Simulation summary

* digallium triselenide (P6₁, #169), on the lattice of In2Se3: GGA-PBEsol computed VBM–CBM gap 0.95 eV [experiment: unstrained Ga2Se3 (phase not stated): band gap 2.0 eV]
* SnCdS₃ (R-3, #148): HSE03 computed VBM–CBM gap 1.29 eV
* TiHf₃Se₈ (C2/m, #12), on the lattice of Hf3ZrSe8: LDA computed VBM–CBM gap 0.00 eV
* Al₆VZr (P4/mmm, #123), +1.5% shear strain between [110] and [001]: GGA-PBEsol computed VBM–CBM gap 0.00 eV
* BiSbTe₃ (R3m, #160), R3m order with 50% unlike pairs: revPBE+D3(BJ) computed VBM–CBM gap 0.00 eV
* Sn₂Ge₃Si₃ (Cm, #8), +2% uniaxial strain along [100]: HSE06@PBE computed VBM–CBM gap 0.63 eV
* Ga₂AsSb (P3m1, #156): PBEsol0 (remark: doubtful: the run may have ended in a false, metastable or unconverged electronic or spin state) computed VBM–CBM gap 0.00 eV [experiment: GaAs0.5Sb0.5 (alloy, F-43m): band gap 0.81 eV]
* Ge₂SiN₄ (R3m, #160): rev-vdW-DF2 computed VBM–CBM gap 1.95 eV
* GaScY₆N₈ (C2/m, #12): RPBE computed VBM–CBM gap 0.38 eV
* baddeleyite (zirconium oxide): r2SCANh computed VBM–CBM gap 5.02 eV [experiment: band gap 5.83 eV (monoclinic, direct)]
* AlY₅N₆ (P31m, #157): HSE06@PBE computed VBM–CBM gap 2.72 eV
* HgCd₂F₆ (P-3m1, #164), -1.5% biaxial strain in the (0001) plane: r²SCAN computed VBM–CBM gap 2.45 eV
* Mo₂Se₃Te (P3m1, #156), -2.25% biaxial strain in the (0001) plane: PBE+D3(BJ) computed VBM–CBM gap 0.65 eV [experiment: Mo2Se3Te (alloy, P63/mmc): optical gap 1.42 eV (1 layer, photoluminescence peak)]
* 4H-zinc(II) sulfide, +0.5% biaxial strain in the (0001) plane: HSE06@PBE computed VBM–CBM gap 3.58 eV [experiment: unstrained ZnS (4H, P63mc): band gap 3.85 eV]
* TiBaO₂S (Pm, #6), -2.4% uniaxial strain along [010], other dimensions held: HSE computed VBM–CBM gap 2.79 eV
* MgLa₄OS₆ (P6₃mc, #186), +3% uniaxial strain along [0001]: PBE0 computed VBM–CBM gap 4.51 eV
* marcasite-type RuAs2 (Pnnm): GGA-PBE computed VBM–CBM gap 0.45 eV [experiment: band gap 0.8 eV (powder, 300 K, optical reflectance)]
* LiVF3 (R-3): r2SCANh computed VBM–CBM gap 4.49 eV
* CuAu-I GaAlAs₂, -0.5% uniaxial strain along [100]: HSE computed VBM–CBM gap 1.91 eV
* CdBaAsF (P4/nmm, #129), +3% uniaxial strain along [001], other dimensions held: PBE0@PBE computed VBM–CBM gap 2.45 eV
* Zr₃HfO₈ (Amm2, #38), at 5 GPa: GGA-PBE computed VBM–CBM gap 4.13 eV
* Al₅InSb₂As₄ (Pmm2, #25): GGA-PBE computed VBM–CBM gap 0.65 eV
* PtTiS₄ (P2/m, #10): vdW-DF-C09 computed VBM–CBM gap 0.24 eV
* Sn₅Si₃ (P-43m, #215): PBE0 computed VBM–CBM gap 1.05 eV
* Ga₄In₂Se₃S₃, 2D slab, +1.5% uniaxial strain along a shortest lattice vector: HSE06@PBE computed VBM–CBM gap 2.68 eV
* alpha-germanium monotelluride (R3m, #160): GW (G0W0@PBEsol) computed VBM–CBM gap 0.43 eV [experiment: optical gap 0.8 eV (crystalline, approximate absorption edge, probably Burstein-shifted above the true gap)]
* KNa2Cl3 (Immm), +2% uniaxial strain along [100]: HSEsol computed VBM–CBM gap 6.24 eV
* Al₄MoNb (F222, #22): GGA-PBE computed VBM–CBM gap 0.00 eV
* Sn₂NiCu₂Ag₃ (Amm2, #38): optB88-vdW computed VBM–CBM gap 0.00 eV
* TaMoS₄ (P-6m2, #187): LDA computed VBM–CBM gap 0.00 eV
* InBi₂SbTe₆, 2D slab: HSE03 computed VBM–CBM gap 0.91 eV
* Sn₂OH₂ (C2/m, #12), +0.75% biaxial strain in the (010) plane: HSE06@PBE computed VBM–CBM gap 0.77 eV